Simulation summary

At the r2SCAN level, Ti$_{2}$PdNi$_{3}$Al$_{2}$ (P3m1) shows a V/N of 13.8 Å³ per atom. According to r2SCAN, Ta$_{5}$V$_{3}$N$_{8}$ (Amm2) has a V/N of 9.9 Å³ per atom. According to PBEsol, Mg$_{9}$Te$_{2}$SeC$_{9}$ (P-62m) has a V/N of 15.0 Å³ per atom. At the r²SCAN+D3(BJ) level, TaW$_{3}$SSe$_{7}$ (P3m1) shows a V/N of 20.6 Å³ per atom. At the r2SCAN level, ZrIr$_{2}$Co (P4/mmm) (-3.6% biaxial strain in the (100) plane) shows a V/N of 14.0 Å³ per atom. According to PET-OMat-S (machine-learned potential), LaPd$_{4}$Al (Cmmm) has a V/N of 18.5 Å³ per atom. According to PBEsol, Y$_{3}$Ni$_{2}$ZnAl$_{3}$ (P-62m) has a V/N of 18.3 Å³ per atom. According to PET-MAD-S 1.6 (machine-learned potential), Zr$_{3}$GeP (Cmcm) (remark: doubtful: it relaxed to a cell whose proportions differ from the given one's by over 8%) has a V/N of 20.2 Å³ per atom. According to PET-OMAD-S (machine-learned potential), CdO (Fm-3m) (+2.25% uniaxial strain along [001]) has a V/N of 13.1 Å³ per atom. In experiments on unstrained CdO (Fm-3m), the volume is 12.94 Å³/atom (diffraction). According to PBEsol, MgLiCuSiSTe$_{3}$ (P1) has a V/N of 25.7 Å³ per atom. According to SevenNet-0 (machine-learned potential), PdInF$_{6}$ (P-1) has a V/N of 14.5 Å³ per atom. At the MACE-MPA-0 (machine-learned potential) level, SrMgAuSi$_{2}$ (I-4m2) shows a V/N of 20.8 Å³ per atom. According to HISS+SOC, SrTl$_{2}$Se$_{2}$O$_{8}$ (R-3m) has a V/N of 16.7 Å³ per atom. At the r2SCAN level, Mg2Pb5S5Se2 (Cm) (-1% uniaxial strain along [010]) shows a V/N of 24.8 Å³ per atom. At the PBEsol level, InB$_{3}$N$_{4}$ (Amm2) shows a V/N of 9.6 Å³ per atom. At the PBEsol level, SnSi4C (Imm2) (-2.4% biaxial strain in the (001) plane) shows a V/N of 17.8 Å³ per atom.